{"formula": "monoclinic ordered Ge1.5Si1.5N4", "sg": "No. 5", "xc": "DFT (PBEsol)", "static dielectric constant": 10.7}
{"formula": "OsAl2", "sg": "I4/mmm", "case": "neutral O interstitial, under -1.6% of biaxial strain in the (001) plane, 27-atom cell, Os-rich", "xc": "DFT (PBE)", "formation energy [eV]": -0.91}
{"formula": "GdCuAl3", "sg": "I4mm", "case": "(100) surface, 6.2 Å film", "xc": "DFT (PBEsol)", "mean distance to the nearest neighbour [Å]": 2.547, "distance between the film's outermost nuclei [Å]": 4.476, "shortest distance between two atoms [Å]": 2.319}
{"formula": "cinnabar-type mercuric telluride", "case": "neutral fluorine at an interstitial site, (0001)-oriented, in-plane biaxial strain of +2.25%, supercell size 24 atoms", "xc": "DFT (PBEsol)", "largest shift of a host atom [Å]": 0.396}
{"formula": "monoclinic ordered Sn0.2Ge0.4Si0.4", "sg": "No. 8", "case": "phosphorus-for-silicon substitution (site 3 of 4), 1-in-12 replacement", "xc": "PET-OMat-S (machine-learned potential)", "substitution energy [eV]": 0.25}
{"formula": "trigonal ordered CdS0.5Se0.5", "sg": "No. 156", "case": "aluminum-for-cadmium substitution (site 3 of 6), 1-in-18 replacement", "xc": "DFT (PBEsol)", "lattice constant a [Å]": 4.215, "lattice constant c [Å]": 20.55, "mean distance from the doped site to its 4 nearest neighbours [Å]": 2.343, "change in volume per atom [%]": -0.489}
{"formula": "CdZn2O3", "sg": "Cm", "case": "neutral Zn-on-Cd antisite (site 2 of 2), 36-atom cell, from the pure elements", "xc": "PET-OMat-S (machine-learned potential)", "formation energy [eV]": -0.88}
{"formula": "monoclinic RuCoPdNiSi8", "sg": "No. 8", "xc": "WC", "density of states within about 0.4 eV of the Fermi level [states/eV per atom]": 0.276}
{"formula": "cubic AlB3N4", "sg": "No. 215", "xc": "DFT (PBEsol)", "volume [Å³/atom]": 7.0}
{"formula": "tetragonal ordered AlSb0.5As0.5", "sg": "No. 115", "case": "lead-for-aluminum substitution, 1-in-16 replacement", "xc": "DFT (PBE)", "lattice constant a [Å]": 4.267, "lattice constant c [Å]": 6.029, "mean distance from the doped site to its 4 nearest neighbours [Å]": 2.885, "change in volume per atom [%]": 2.471}
{"formula": "tetragonal TiWRuCu", "sg": "No. 99", "case": "(110)-oriented surface, 6.6 Å thick film", "xc": "MACE-MPA-0 (machine-learned potential)", "surface energy [J/m2]": 2.08}
{"formula": "hexagonal Ti4CoAlN2", "sg": "No. 187", "xc": "DFT (PBEsol)", "lattice constant a [Å]": 2.930, "lattice constant c [Å]": 12.98, "density [g/cm³]": 5.256, "mean distance to the nearest neighbour [Å]": 2.212, "shortest distance between two atoms [Å]": 2.052}
{"formula": "rhombohedral CoNiGe2Si2", "sg": "No. 166", "case": "(11-20)-oriented surface, 3.9 Å thick film", "xc": "DFT (PBE)", "work function [eV]": 4.48}
{"formula": "orthorhombic PdNiSi2", "sg": "No. 31", "xc": "r2SCAN meta-GGA", "volume [Å³/atom]": 13.4}
{"formula": "orthorhombic ordered Si0.5Ge0.5", "sg": "No. 51", "case": "(100)-oriented surface, hydrogen-terminated film, 7.9 Å thick", "xc": "DFT (PBE)", "electron affinity [eV]": 3.32}
{"formula": "spinel magnesium indium sulfide", "experiment": "volume = 21.80 Å³/atom (diffraction)", "xc": "r2SCAN meta-GGA", "volume [Å³/atom]": 22.5}
{"formula": "monoclinic ordered SnSi1.5Ge0.5N4", "sg": "No. 6", "xc": "DFT (PBEsol)", "longitudinal speed of sound in a polycrystal [km/s]": 6.947, "transverse speed of sound in a polycrystal [km/s]": 3.737, "elastic Debye temperature [K]": 536.2}
{"formula": "rhombohedral TiNbC2", "sg": "No. 166", "xc": "r2SCAN+rVV10", "density of states within about 0.4 eV of the Fermi level [states/eV per atom]": 0.302}
{"formula": "Cd5SeTe4", "sg": "R3m", "xc": "DFT (PBEsol)", "elastic constant C13 [GPa]": 30.12, "elastic constant C33 [GPa]": 71.46, "elastic constant C44 [GPa]": 12.71, "Poisson's ratio (Hill average)": 0.349, "longitudinal speed of sound in a polycrystal [km/s]": 3.288, "transverse speed of sound in a polycrystal [km/s]": 1.582}
{"formula": "orthorhombic InAl2P2As", "sg": "No. 44", "case": "(100)-oriented surface, 8.0 Å thick film", "xc": "DFT (PBEsol)", "surface energy [J/m2]": 0.79}
{"formula": "TaTiSi4", "sg": "F222", "case": "(110) surface, 6.2 Å film", "xc": "PET-OMat-S (machine-learned potential)", "surface energy [J/m2]": 2.32}
{"formula": "orthorhombic ordered Ta0.5Nb0.5N", "sg": "No. 25", "xc": "LDA (VWN)", "density of states within about 0.4 eV of the Fermi level [states/eV per atom]": 0.098}
{"formula": "rock-salt TiN", "sg": "Fm-3m", "case": "(001) surface, 10.5 Å film", "xc": "MEAM (force field)", "surface energy [J/m2]": 1.77}
{"formula": "monoclinic nickel trialuminide", "sg": "No. 11", "case": "(010)-oriented surface, 4.3 Å thick film", "xc": "DFT (PBEsol)", "surface energy [J/m2]": 1.45}